First-principles data

formula & symmetry & case & method & remark & net magnetic moment [μB/atom] & measured \\
\hline
Co$_3$CuMg$_2$ & P3m1, No. 156 & at 4.5 GPa & GGA-PBEsol & - & 0.7 & - \\
Co2NiIn3 & P4/mmm & - & TM & - & 0.2 & - \\
Nb$_4$Fe$_5$Ge & P4/mmm, No. 123 & - & LDA & - & 0.4 & - \\
TiTaO$_4$ & I$\bar{4}$m2, No. 119 & - & GGA-PBEsol & - & 0.1 & - \\
AuCuFe$_2$O$_4$ & P$\bar{6}$m2, No. 187 & - & r²SCAN & - & 1.2 & - \\
Ti$_5$Cu$_6$Al & Immm, No. 71 & - & r2SCAN+rVV10 & - & 0.4 & - \\
Fe3CoPtNi7 & Pmm2 & - & HSE & - & 1.5 & - \\
CdCr2GeO6 & R3 & - & HSE & - & 0.6 & - \\
Mn2SiGe & P21 & +0.8% biaxial strain in the (001) plane & GGA-PBEsol & - & 0.5 & unstrained MnSi0.5Ge0.5 (alloy, B20 cubic chiral, P213): saturation moment per atom = 0.5 μB (high-field magnetization) \\
Mn$_2$Pd$_3$Au$_3$ & Pmmm, No. 47 & - & r2SCAN+SOC & - & 1.2 & - \\
MnBAsO & Pmc2$_1$, No. 26 & - & GGA-PBEsol & - & 0.0 & - \\
La$_2$NiO$_4$ & I4/mmm, No. 139 & - & rMS-RPBEl & not the ground state & 0.3 & - \\
CsScMnI$_6$ & P312, No. 149 & - & B1WC & - & 0.6 & - \\
Fe$_5$B$_2$Si & I4/mcm, No. 140 & - & r2SCAN-L & - & 1.2 & saturation moment per atom = 1.169 μB (tetragonal Cr5B3-type, powder, 10 K, M(H) magnetisation) \\
NbMn2Te6 & C2/m & - & rVV10 & - & 0.5 & - \\
CoNiFe$_6$ & Cmmm, No. 65 & +6.75% shear strain between [010] and [100] & GGA-PBEsol & - & 2.1 & - \\